- VNiSi (vanadium nickel silicide) [No. 189]: vdW-DF-C09 (remark: not the ground state; doubtful: it includes the strain energy of another functional's geometry) E_f -0.57 eV atom⁻¹
- Pb3Si3C4Ge2 [No. 156], -2% uniaxial strain along [1-100]: DFT-PBE density of states within about 0.4 eV of the Fermi energy 0.179 states/eV per atom
- Mo3ReS8 (molybdenum rhenium sulfide) [No. 187], at 1 GPa: GFN1-xTB (tight binding) (remark: doubtful: it relaxed to a cell whose proportions differ from the given one's by over 8%) volume per atom 17.4 A^3/atom
- orthorhombic SrSnO3 [Pnma]: DFT-PBEsol volume per atom 13.2 A^3/atom; vs measured: volume 13.13 Å³/atom (diffraction)
- CaHfH6 (calcium hafnium hydride) [No. 166]: DFT-r2SCAN E_f -0.35 eV atom⁻¹
- CaCdAsBr [No. 25]: PET-OMAD-S (machine-learned potential) compression modulus 22 GPa
- Li2AuGe (lithium gold germanide) [No. 216], on the lattice of Li2AuSn: PBE+D3(BJ) lowest ω_opt(Γ) (< 0 if imaginary) 91.77 1/cm
- YScInN3 (yttrium scandium indium nitride) [No. 107], +2% biaxial strain in the (100) plane: DFT-PBEsol (remark: doubtful) electron effective mass m* 0.28 m_0
- Sr2ZrRuO6 (strontium zirconium ruthenium oxide) [No. 87], on the lattice of Sr2HfZrO6: vdW-DF total magnetic moment per atom 0.20 μ_B/atom
- InGa3P4 (indium gallium phosphide) [No. 160]: r²SCAN+rVV10 electron effective mass m* 0.17 m_0
- SrCaZrTiO6 [P-42c]: r²SCANh calculated band-gap energy 4.17 eV
- intermetallic TaNbIr2 [No. 123], +1.6% biaxial strain in the (001) plane, other dimensions held: MACE-MPA-0 (machine-learned potential) lowest ω_opt(Γ) (< 0 if imaginary) 65.40 1/cm
- AlB3N4 [No. 6], +2% uniaxial strain along [100]: rev-vdW-DF2 calculated lowest direct band-gap energy E_dir 3.658 eV
- BiCoO3 [P4mm], at 5 GPa: PBE+rVV10L+U volume per atom 10.9 A^3/atom
- Li2I3 (lithium iodide) [No. 167], at 8 GPa: DFT-PBEsol density of states within about 0.2 eV of the Fermi energy 0.454 states/eV per atom
- Se [P3121], -3% biaxial strain in the (0001) plane: PET-OMat-S+D3(BJ) (machine-learned potential) volume per atom 24.3 A^3/atom; vs measured: unstrained Se (P3121): volume 27.26 Å³/atom (diffraction)
- NaVF5 (sodium vanadium fluoride) [No. 62]: PBE+U unit-cell parameter a 6.448 Å, b 8.241 Å, cell parameter along the c axis 7.919 Å
- Nb2CN [No. 166]: PET-MAD-S 1.6 (machine-learned potential) lowest ω_opt(Γ) (< 0 if imaginary) 158.8 1/cm
- Ag5InSnSb (silver indium tin antimonide) [No. 25], -1.5% biaxial strain in the (001) plane: PW91 volume per atom 21.0 A^3/atom
- B2NAs [No. 12], on the lattice of B2NP: rev-vdW-DF2 (remark: doubtful: the cells may differ in a second way, such as a distortion that only some of them made, so their differences needn't come from the stated change) density of states within about 0.2 eV of the Fermi energy 0.297 states/eV per atom
- GeBi2Sb2Te7 [No. 164], +2% biaxial strain in the (0001) plane: rev-vdW-DF2 strain energy 5.122 meV per atom, average in-plane normal stress (+ tensile, − compressive) 1.257 GPa
- scandia [No. 160]: DFT-r2SCAN electron effective mass m* 0.85 m_0
- intermetallic TaCo2 [No. 227], on the lattice of TaV2: DFT-PBE (remark: doubtful) total magnetic moment per atom 0.00 μ_B/atom
- copper indium oxide [No. 36], at 2.5 GPa: MACE-MPA-0 (machine-learned potential) (remark: doubtful) volume per atom 13.7 A^3/atom; vs measured: CuInO2 (R-3m) at ambient pressure: volume 13.60 Å³/atom (diffraction)
- ZrTiTa2Si4 (zirconium titanium tantalum silicide) [No. 25]: DFT-PBE E_f -0.38 eV atom⁻¹
- LaBiAl2O6 (lanthanum bismuth aluminum oxide) [No. 121], +0.75% biaxial strain in the (001) plane: DFT-PBE calculated lowest direct band-gap energy E_dir 2.534 eV
- MoSeTe [No. 164], +3% biaxial strain in the (0001) plane, other dimensions held: HSE06@PBE calculated lowest direct band-gap energy E_dir 1.554 eV
- HfSiC2 [No. 156], +1.5% biaxial strain in the (0001) plane: WC electron effective mass m* 0.58 m_0
- LaYCr2O6 (lanthanum yttrium chromium oxide) [No. 146]: DFT-PBE unit-cell parameter a 5.500 Å, cell parameter along the c axis 13.29 Å, density 6.120 g/cm³, average nearest-neighbor distance 2.049 Å, minimum distance from Y to its nearest neighbors 2.264 Å, longest center-to-vertex distance in the Y coordination polyhedron 2.446 Å
- Ni3PSn2Cl [No. 160], -2% uniaxial strain along [11-20]: DFT-PBE unit-cell parameter a 5.506 Å, cell parameter along the c axis 13.64 Å, density 6.766 g/cm³, average nearest-neighbor distance 2.333 Å, minimum distance from Sn to its nearest neighbors 2.649 Å, longest center-to-vertex distance in the Sn coordination polyhedron 3.280 Å
- hcp Ir [P63/mmc]: GFN1-xTB (tight binding) lowest ω_opt(Γ) (< 0 if imaginary) 67.05 1/cm
- Cr5P4I4 [No. 156]: DFT-r2SCAN total magnetic moment per atom 1.06 μ_B/atom